hcp Hf (space group P63/mmc), +3% shear strain between [0001] and [11-20] / r2SCAN meta-GGA / calculated band gap: 0.00 eV [measured: unstrained Hf (P63/mmc): band gap = 0 eV (a metal, no gap)]
zinc-blende ZnSe / r2SCAN meta-GGA / calculated band gap: 1.96 eV [measured: band gap = 2.58 eV (298 K, direct)]
ZnGeN2 (space group R-3m) / HSE06@PBE / calculated band gap: 1.89 eV [measured: ZnGeN2 (Pna21): band gap = 3.4 eV (photoluminescence)]
rock-salt PbSe, -0.5% equibiaxial strain in (111) / PBE+SOC / calculated band gap: 0.00 eV [measured: unstrained PbSe (halite, Fm-3m): band gap = 0.26 eV (298 K)]
LiCd2P2 (space group I4/mmm) / r2SCAN meta-GGA / calculated band gap: 0.00 eV
SrCd2Ga2 (space group I4/mmm) / r2SCAN meta-GGA / calculated band gap: 0.00 eV
2H-SnS2 (space group P-3m1), -0.5% equibiaxial strain in (0001) / PBE0@PBE / calculated band gap: 2.79 eV [measured: unstrained SnS2 (P-3m1): band gap = 2.17 eV]
zinc-blende ZnS, -1% uniaxial deformation along [111] / HSE06@PBE / calculated band gap: 3.37 eV [measured: unstrained ZnS (zincblende, F-43m): band gap = 3.8 eV (direct)]
AlBN2 (space group P-4m2), [001]–[100] shear strain: +4.5% / HSE06@PBE / calculated band gap: 3.89 eV
SnGeO4 (space group I41/a) / DFT (PBEsol) / calculated band gap: 1.20 eV
rhombohedral perovskite KO3Nb / revPBE / calculated band gap: 2.54 eV
B1 KI / HSE06 hybrid DFT / calculated band gap: 5.13 eV [measured: band gap = 6.0 eV (rocksalt)]
B1 LiH / GW (G0W0@PBE) / calculated band gap: 4.83 eV
antifluorite Rb2S, external pressure of 8 GPa / HSE06 hybrid DFT / calculated band gap: 3.65 eV
zinc-blende SiC, -0.5% equibiaxial strain in (001) / GW (G0W0@PBE) / calculated band gap: 2.17 eV [measured: unstrained SiC (F-43m): band gap = 2.3 eV]
RhPt3 (space group Pm-3m) / rev-vdW-DF2 / calculated band gap: 0.00 eV